Calculated properties

CsCl-type RhIn (Pm-3m, #221), -1.6% biaxial strain in the (110) plane
functional: DFT-HSE06
remark: without LO-TO splitting
ω_max(Γ): 199 1/cm

Ca2HfSnO6 (C2/m, #12)
functional: DFT-PBEsol
remark: without LO-TO splitting
ω_max(Γ): 767 1/cm

La2Rh4NiPdB2 (I4/mmm), -3% uniaxial strain along [001]
functional: MACE-MPA-0 (machine-learned potential)
remark: without LO-TO splitting
ω_max(Γ): 583 1/cm

Sr3BPO3 (P63/mmc, #194)
functional: r2SCAN+D4
remark: without LO-TO splitting
ω_max(Γ): 1259 1/cm

Heusler ScCu2In (Fm-3m), +2% biaxial strain in the (001) plane
functional: CHGNet 0.3.0 (machine-learned potential)
remark: without LO-TO splitting
ω_max(Γ): 157 1/cm

Nb2Pd (Fmmm, #69), +0.5% biaxial strain in the (100) plane
functional: HSE12s
remark: doubtful: differences from other cells or methods may come from unequal k-meshes, smearings or other settings; without LO-TO splitting
ω_max(Γ): 234 1/cm

LaMoNAs (P4/nmm, #129)
functional: DFT-PBEsol
remark: without LO-TO splitting
ω_max(Γ): 625 1/cm

ZrCu2Ge2 (I4/mmm, #139)
functional: DFT-r2SCAN
remark: without LO-TO splitting
ω_max(Γ): 302 1/cm

PdAu3Zn4 (P4/mmm, #123)
functional: DFT-HSE06
remark: without LO-TO splitting
ω_max(Γ): 178 1/cm

SrHfO3 (Cmcm, #63)
functional: MACE-MPA-0 (machine-learned potential)
remark: without LO-TO splitting
ω_max(Γ): 718 1/cm

AlB2-type VB2 (P6/mmm)
functional: DFT (LDA)
remark: without LO-TO splitting
ω_max(Γ): 959 1/cm

BaPdBiO6 (P312, #149)
functional: SevenNet-0 (machine-learned potential)
remark: without LO-TO splitting
ω_max(Γ): 568 1/cm

TaNb2 (Cmcm)
functional: PET-MAD-S 1.6 (machine-learned potential)
remark: without LO-TO splitting
ω_max(Γ): 177 1/cm

IrPdO4 (Cmmm, #65), +2.25% biaxial strain in the (001) plane
functional: DFT-HSE06
remark: without LO-TO splitting
ω_max(Γ): 709 1/cm

IF3 (Cmc21, #36), at 4 GPa
functional: PET-MAD-S 1.6+D3(BJ) (machine-learned potential)
remark: doubtful: this method may have relaxed the cell to another structure than the given one; without LO-TO splitting
ω_max(Γ): 587 1/cm

Cu2MoBr6 (R-3, #148), +2.4% biaxial strain in the (0001) plane
functional: rVV10
remark: without LO-TO splitting
ω_max(Γ): 208 1/cm

phenacite-type Ge3N4, at 5 GPa
functional: DFT-r2SCAN
remark: without LO-TO splitting
ω_max(Γ): 945 1/cm
experimental value: Ge3N4 (Fd-3m) at ambient pressure: highest zone-centre phonon 854 cm⁻¹ (polycrystal, Raman)

2H-BaNiO3 (P63/mmc, #194), -2% uniaxial strain along [0001]
functional: DFT-r2SCAN
remark: without LO-TO splitting
ω_max(Γ): 667 1/cm

ScS2 (C2/m, #12), on the lattice of LuS2
functional: DFT-r2SCAN
remark: without LO-TO splitting
ω_max(Γ): 495 1/cm

Hg2MgSSe2 (P3m1)
functional: PET-MAD-S 1.6 (machine-learned potential)
remark: without LO-TO splitting
ω_max(Γ): 357 1/cm

B2NP (Pmn21, #31), -2.25% uniaxial strain along [010]
functional: DFT-r2SCAN
remark: without LO-TO splitting
ω_max(Γ): 1030 1/cm

SnGe4C (I-4m2, #119), at 2 GPa
functional: PET-OMat-S (machine-learned potential)
remark: without LO-TO splitting
ω_max(Γ): 475 1/cm

CuGa3P2Te2 (P-4m2, #115)
functional: DFT-HSE06
remark: without LO-TO splitting
ω_max(Γ): 353 1/cm

Ge6SSeTe4 (P3m1), -3% biaxial strain in the (0001) plane, other dimensions held
functional: rVV10
remark: without LO-TO splitting
ω_max(Γ): 232 1/cm